DFT results

LiNi2P2 (lithium nickel phosphide) [#139], (001) biaxial strain, ε = +4.5%
functional: r2SCAN meta-GGA
volume per atom: 13.5 A^3/atom
lab value: unstrained LiNi2P2 (I4/mmm): volume 13.04 Å³/atom (diffraction)

Rb2NaAgTiSe4 [#21]
functional: HSE06 hybrid DFT
computed bandgap: 2.33 eV

ordered GaAs0.5Sb0.5 [#31]
functional: PET-MAD-S 1.6 (machine-learned potential)
volume per atom: 25.7 A^3/atom

intermetallic ScCu4Cd [#216], (110) biaxial strain, ε = -2.4%
functional: DFT-LDA
computed bandgap: 0.00 eV

lutetium disilicate (Lu2Si2O7) [#227]
functional: HSE06 hybrid DFT
heat of formation: -3.21 eV/atom

Ca2Au4ZnGaIn2 [#21]
functional: SOGGA
N(E) within ~0.2 eV of EF: 0.458 states/eV per atom

L12 TiCo3, (110) biaxial strain, ε = -1.2%
functional: MS-B86bl
remark: doubtful
N(E) within ~0.2 eV of EF: 0.832 states/eV per atom
average electron speed at the Fermi level: 2.778 10⁵ m/s
electron spin polarization in an energy window around EF: -91.30 %
maximum site-projected spin moment: 1.265 μ_B
strain energy: 4.054 meV per atom
average in-plane normal stress (+ tensile, − compressive): -4.458 GPa

intermetallic RuPdNi2 [#123]
functional: DFT (PBEsol)
Debye temperature from elastic constants: 437.3 K

Sc2AlN3 (scandium aluminum nitride) [#11]
functional: r2SCAN meta-GGA
bulk modulus B0: 224 GPa

KNaPH [#156]
functional: DD-r²SCANH
computed bandgap: 2.53 eV

1T-platinum(IV) sulfide [#164], +2.25% shear deformation between [1-100] and [0001]
functional: r²SCAN+D3(BJ)
lowest q = 0 optical phonon frequency ν_opt (minus sign if imaginary): 305.6 cm⁻¹

Rb2CdF2I2 [#139]
functional: BEEF-vdW
lowest q = 0 optical phonon frequency ν_opt (minus sign if imaginary): 35.64 cm⁻¹